Calculated properties

| Crystal | Space group | Case | Functional | Remark | Result | observed |
|---|---|---|---|---|---|---|
| PtAuO2 | P2/m | [001] axis strained uniaxially by -1% | TM | - | electronic DOS in a window of about ±0.2 eV centered on the Fermi energy 0.379 states/eV per atom | - |
| Co2AgCuAl6 | P3m1 | external pressure of 3 GPa | GGA-PBEsol | - | electronic DOS in a window of about ±0.2 eV centered on the Fermi energy 0.364 states/eV per atom | - |
| Hf3PAs | Cmcm | - | optB88-vdW | - | electronic DOS in a window of about ±0.2 eV centered on the Fermi energy 0.477 states/eV per atom | - |
| HfV2SiC4 | P3m1 | external pressure of 16 GPa | GGA-PBEsol | - | electronic DOS in a window of about ±0.2 eV centered on the Fermi energy 0.504 states/eV per atom | - |
| TaPd | P4/nmm | - | r²SCAN | - | electronic DOS in a window of about ±0.2 eV centered on the Fermi energy 0.502 states/eV per atom; average Fermi velocity 4.784 10⁵ m/s; G_Hill 72.29 GPa; Hill-averaged Young's modulus 195.5 GPa; C11 271.7 GPa; C12 229.1 GPa | - |
| ordered ScTe0.5S0.5 | R3m | -1% isotropic strain within the (10-10) plane | DFT-LDA | doubtful: the k-mesh, or the interpolation on it, may be too coarse | electronic DOS in a window of about ±0.2 eV centered on the Fermi energy 0.229 states/eV per atom; average Fermi velocity 2.671 10⁵ m/s | - |
| Pt4Au3Sn | I4/mmm | - | r²SCAN+rVV10 | - | electronic DOS in a window of about ±0.2 eV centered on the Fermi energy 0.353 states/eV per atom | - |
| HfMnCrO6 | P312 | - | GGA-PBEsol | - | electronic DOS in a window of about ±0.2 eV centered on the Fermi energy 0.482 states/eV per atom; degree of spin polarisation around EF 100 %; largest atomic spin magnetic moment 2.683 μ_B | - |
| Ba2FePtO6 | Fm-3m | -0.8% isotropic strain within the (110) plane | OFR2 | - | electronic DOS in a window of about ±0.2 eV centered on the Fermi energy 0.476 states/eV per atom; degree of spin polarisation around EF -27.98 %; largest atomic spin magnetic moment 3.688 μ_B | - |
| Nb2Co4Pt3 | P-3m1 | - | GGA-PBEsol | - | electronic DOS in a window of about ±0.2 eV centered on the Fermi energy 1.307 states/eV per atom; degree of spin polarisation around EF -45.06 %; largest atomic spin magnetic moment 1.320 μ_B; E_MAE (easy axis > 0) -0.249 meV/atom; MAE per unit volume (positive for easy-axis anisotropy) -2.983 MJ/m³; orbital moment of the most magnetic element 0.024 μ_B | - |
| PdS2 (palladium disulfide) | Pnnm | (100) biaxial strain, ε∥ = +3.6%, ε⊥ = 0 | revTPSS | - | electronic DOS in a window of about ±0.2 eV centered on the Fermi energy 0.574 states/eV per atom | - |
| Fe2CoSn | F-43m | - | r²SCAN | - | electronic DOS in a window of about ±0.2 eV centered on the Fermi energy 0.812 states/eV per atom; average Fermi velocity 3.247 10⁵ m/s; degree of spin polarisation around EF -57.62 %; largest atomic spin magnetic moment 2.921 μ_B | - |
| D023 Pd3In | - | - | TM | - | electronic DOS in a window of about ±0.2 eV centered on the Fermi energy 0.463 states/eV per atom | - |
| Sc2InTe | R3m | - | optB86b-vdW | - | electronic DOS in a window of about ±0.2 eV centered on the Fermi energy 0.840 states/eV per atom; average Fermi velocity 2.533 10⁵ m/s | - |
| α-TiPt | - | - | r²SCAN | - | electronic DOS in a window of about ±0.2 eV centered on the Fermi energy 0.875 states/eV per atom; average Fermi velocity 3.573 10⁵ m/s | - |
| ScTi2AsO6 | R3 | - | r²SCAN | - | electronic DOS in a window of about ±0.2 eV centered on the Fermi energy 0.387 states/eV per atom; degree of spin polarisation around EF 99.85 %; largest atomic spin magnetic moment 1.121 μ_B | - |
| Co3Ni | P-6m2 | +0.5% biaxial strain in the (0001) plane | WC | - | electronic DOS in a window of about ±0.2 eV centered on the Fermi energy 0.980 states/eV per atom; average Fermi velocity 2.991 10⁵ m/s; degree of spin polarisation around EF -68.31 %; largest atomic spin magnetic moment 1.686 μ_B | - |
| TiNiPtCu | Pmmm | external pressure of 6 GPa | GGA-PBEsol | - | electronic DOS in a window of about ±0.2 eV centered on the Fermi energy 1.088 states/eV per atom; average Fermi velocity 2.075 10⁵ m/s | - |
| Y2CoNi4Si3 | P-4m2 | [100] axis strained uniaxially by -1% | GGA-PBEsol | - | electronic DOS in a window of about ±0.2 eV centered on the Fermi energy 0.829 states/eV per atom; degree of spin polarisation around EF -21.26 %; largest atomic spin magnetic moment 1.465 μ_B; strain energy Es 0.807 meV/atom; tension-positive uniaxial stress -1.414 GPa | - |
| InGa2B2Bi5 | R3m | +2.4% isotropic strain within the (0001) plane | r²SCAN | - | electronic DOS in a window of about ±0.2 eV centered on the Fermi energy 0.172 states/eV per atom; average in-plane stress (tensile positive) 2.013 GPa | - |
| Mn3FeZn2Al2 | Fmmm | - | r²SCAN | - | electronic DOS in a window of about ±0.2 eV centered on the Fermi energy 0.435 states/eV per atom; degree of spin polarisation around EF -34.30 %; G_Hill 74.64 GPa; Hill-averaged Young's modulus 184.9 GPa; largest atomic spin magnetic moment 3.275 μ_B; Poisson's ratio (Hill) 0.239 | - |
| UReB3 | P6_3/mmc | +1.2% isotropic strain within the (0001) plane | HSE | - | electronic DOS in a window of about ±0.2 eV centered on the Fermi energy 0.289 states/eV per atom; strain energy Es 6.858 meV/atom; average in-plane stress (tensile positive) 7.792 GPa | - |
| L10 NiPt | - | - | r²SCAN+SOC | - | electronic DOS in a window of about ±0.2 eV centered on the Fermi energy 1.029 states/eV per atom; largest atomic spin magnetic moment 0.888 μ_B; largest single-atom μ_orb (magnitude) 0.096 μ_B | Ni0.5Pt0.5 (alloy, Fm-3m): ordered moment 0.28 μB (for Ni, magnetic diffuse neutron scattering) |
| VFe2Sn3 | Cmmm | - | TM | - | electronic DOS in a window of about ±0.2 eV centered on the Fermi energy 0.689 states/eV per atom; degree of spin polarisation around EF 12.13 %; largest atomic spin magnetic moment 2.180 μ_B | - |